Computed values

[GGA-PBE] HfZrS6, sheet: electron affinity = 4.85 eV
[WC] AlNbAs₂Br₂ in Pm, isolated sheet, layer count 2 (remark: doubtful): electron affinity = 5.22 eV
[LDA] scheelite strontium tungstate in I4₁/a, (001) facet, 8.9-Å-thick slab: electron affinity = 3.04 eV
[WC] diamond-cubic Ge in Fd-3m, (111) surface, 19.7 Å film, hydrogen-capped: electron affinity = 4.08 eV
[r²SCAN] MgCd2SeTe2 in P3m1, (11-20) surface, 4.5 Å film: electron affinity = 3.18 eV
[LDA] silver gallium oxide in P3m1, (112̄0) facet, 4.6-Å-thick slab: electron affinity = 5.26 eV
[GGA-PBEsol] germanium phosphide in C2/m, isolated sheet, 1-layer: electron affinity = 4.01 eV
[LDA] BaAg2TiSe4 in I222, (001) surface, 4.2 Å film: electron affinity = 4.19 eV
[LDA+U] H2CrO2 in Cmc21, sheet, 2 layers (remark: not the ground state): electron affinity = 2.23 eV
[HSE06@PBE] CsTlI2 in P-3m1, (10-10) surface, 18.0 Å film: electron affinity = 2.51 eV
[GGA-PBE] boron arsenide in P6₃/mmc, isolated sheet, layer count 3: electron affinity = 4.75 eV
[GGA-PBE] ZnS, (110) film, about 10 Å thick, with Se for the outermost S: electron affinity = 3.51 eV
[r²SCAN] ordered Mg₀.₂Cd₀.₄Zn₀.₄Te in Imm2, (010) facet, 6.7-Å-thick slab: electron affinity = 3.55 eV
[SCAN] LiGaGe-type lithium zinc antimonide, (101̄0) facet, 11.6-Å-thick slab: electron affinity = 4.01 eV
[r²SCAN] ordered AlP₀.₅Sb₀.₅ in P3m1, (112̄0) facet, 18.4-Å-thick slab: electron affinity = 3.82 eV
[GGA-PBEsol] 2H-tungsten disulphide, isolated sheet, layer count 3: electron affinity = 4.07 eV; vs expt.: WS2 (R3m): electron affinity 3.62 eV (film, 1 layer, inverse photoemission with UPS)
[PBE+D3(BJ)] HfSn₂S₆ in C2/m, isolated sheet, layer count 2: electron affinity = 5.62 eV
[GGA-PBEsol] Ag2S in Cmcm, (010) surface, 10.4 Å film: electron affinity = 4.62 eV; vs expt.: Ag2S (P21/c): electron affinity 3.66 eV
[GGA-PBE] HfSnO₄ in Cmmm, (010) facet, 13.8-Å-thick slab: electron affinity = 5.59 eV
[r²SCAN] TiO2-II in Pbcn, (100) surface, 6.8 Å film: electron affinity = 5.17 eV; vs expt.: TiO2 (rutile, P42/mnm): electron affinity 3.9 eV (approximate)
[HSE06@PBE] Sn₃S₅Se in R3, isolated sheet, layer count 3 (remark: doubtful): electron affinity = 5.21 eV
[LAK] ordered Sc₀.₅Ga₀.₅N in P3m1, (112̄0) facet, 5.0-Å-thick slab: electron affinity = 2.79 eV
[r²SCAN] In₃PAsSb in Cm, (010) facet, 6.5-Å-thick slab: electron affinity = 4.42 eV
[optB88-vdW] rock-salt lithium chloride, (110) facet, 14.3-Å-thick slab: electron affinity = 1.46 eV
[GGA-PBEsol] ordered InTe₀.₂₅Se₀.₅S₀.₂₅, isolated sheet (remark: doubtful): electron affinity = 4.51 eV
[HSE06@PBE] M'-yttrium tantalate in P2/c, (010) facet, 16.3-Å-thick slab: electron affinity = 2.80 eV
[GGA-PBE] gamma-cuprous bromide in F4̄3m, (110) facet, 8.1-Å-thick slab: electron affinity = 3.50 eV
[r²SCAN] pentalithium aluminate in Pmmn, (010) facet, 9.6-Å-thick slab: electron affinity = 1.36 eV
[LDA] In₂AlP₂As in P3m1, (112̄0) facet, 6.2-Å-thick slab: electron affinity = 4.88 eV
[GGA-PBEsol] corundum-type indium(III) oxide, (101̄1) facet, 6.9-Å-thick slab: electron affinity = 6.48 eV; vs expt.: In2O3 (Ia-3): electron affinity 4.5 eV
[GGA-PBEsol] Bi₂OS₂, isolated sheet: electron affinity = 4.15 eV
[LDA] As2Sb2Se3Te3 in Cm, sheet, 1 layer (remark: doubtful): electron affinity = 4.25 eV